compound & symmetry & functional & remark & result & measured \\
\hline
La3Mg2Si4B6 & Amm2 & r²SCAN & - & magnetic moment per atom 0.00 Bohr magnetons per atom & - \\
RbAu(IO3)4 & P1 & r²SCAN, of the electrons alone, at long wavelengths & - & refraction index 1.962; optical anisotropy Δn 0.315 & - \\
CsLiHf2S5 & Cm & HSE & - & calculated smallest valence-to-conduction band separation at the same k-point 2.91 eV; calculated Eg^SOC 2.61 eV & - \\
Mg2Ir3Zn & P6_3/mmc & r²SCAN & the magnetic order is undecided & magnetic moment per atom 0.00 Bohr magnetons per atom & - \\
NaAlF4 (sodium tetrafluoroaluminate) & C2 & r²SCAN & - & volume 13.3 Å³/atom & NaAlF4 (Cmcm): volume 11.84 Å³/atom (diffraction) \\
KMoO3 & Pm-3m & r²SCAN & - & minimum plasma energy over polarizations 5.08 eV; solar-weighted absorptance of a planar surface 36 %; −ε1/ε2 at 633 nm 3.89; 633 nm reflectivity 78 %; visible light transmittance of a film 10 nm thick 97 %; reflectivity difference ΔR between polarisations at λ = 633 nm 0 points & - \\
CsLuBeTe3 & Cmcm & r²SCAN+rVV10 with independent particles and r²SCAN+rVV10's gap & - & IPA optical dielectric constant 6.52; polarization-dependent absorption edge shift 1.02 eV & - \\
NaTiNi2 & Fm-3m & r²SCAN, for the best-conducting or the mean polarisation & above a zero of ε1 at 1.41 eV that is too damped to count & energy of the lowest-lying plasmon mode for the most conducting or the mean polarization 9.49 eV & - \\
LuOCl (lutetium oxychloride) & P4/nmm & r²SCAN+D4 & - & magnetic moment per atom 0.00 Bohr magnetons per atom & - \\
CsRb2I6Br & Cm & HSE & - & calculated energy gap 2.48 eV & - \\
ThNiC2 & Amm2 & r²SCAN & - & magnetic moment per atom 0.00 Bohr magnetons per atom & - \\
Bi2ZnTe4 & C2 & r²SCAN+D4 & - & E_form -0.18 eV per atom & - \\
Cu2CoRhO4 & P-3m1 & r²SCAN & - & density ρ 6.84 g/cm3; signed distance to the hull of all other phases (positive above) 33 meV/atom; cohesive energy of the solid 4.59 eV per atom & - \\
Zr6TcAs2 & P-62m & phonons alone in r²SCAN, at 300 K & - & electronic mean free path ℓ at T = 300 K 1.7 nm & - \\
Rb2TaNbN4 & I-4 & r²SCAN+rVV10 with independent particles and HSE06's gap & - & IPA optical dielectric constant 5.41; Abbe number 10.3; polarization-dependent absorption edge shift 0.16 eV; theoretical maximum solar cell efficiency for a film 500 nm thick 2.2 %; α at λ = 589 nm 0.00 per μm & - \\
LiCaLaSe3 & Imm2 & r²SCAN+rVV10 & - & volume 26.1 Å³/atom & - \\